First-principles data

We ran r²SCAN on the (11-1) face of triclinic H3Mg46N31 [P1] (remark: may be polar) and found that its γ_surf is 1.16 J m⁻². When cubic ordered Mg0.75Hg0.25S [P-43m] is calculated with r²SCAN, the G is 19 GPa and the Young's modulus E is 52 GPa. We ran HSE on rhombohedral Mg2O6ScTa [R3] and found that its computed Eg (direct) is 6.30 eV, its ρ is 5.62 g/cm3 and its energy relative to competing phases is 14 meV/atom. We ran r²SCAN on interstitial H in Fe2MnGe [P21/m] and found that its M_tot(host cell + one H atom) − M_tot(host cell) is -0.91 Bohr magnetons and its drop in the cell's total magnetization with one H atom added is 0.91 Bohr magnetons. When the (100) surface of CsGaSe2 [C2/m] is calculated with r2SCAN+rVV10, the γ_surf is 0.22 J m⁻². In experiments on C2K2Pd (P-3m1), the smallest direct gap is 2.55 eV (powder, diffuse reflectance). We ran HSE on trigonal C2K2Pd [P-3m1] and found that its computed Eg (direct) is 2.29 eV. When monoclinic BaCdMoO6Sr [P21] is calculated with r2SCAN+rVV10, the CB to CB+1 separation ΔE at the CBM k-point is 0.29 eV, the minimum VB1–VB2 splitting over states near the VBM is 0.00 eV, the hole effective mass in the lightest direction is 1.44 m_0, the largest principal effective mass of holes is 1.98 m_0, the depth of the highest opposite-spin valence state below the valence band maximum is 0.00 eV and the splitting between the top two valence bands at the VBM is 0.01 eV. When orthorhombic FO35Pb12RuTi11 [Fmm2] is calculated with r²SCAN (remark: the magnetic order is undecided), the net magnetic moment μ is 0.02 μB/atom.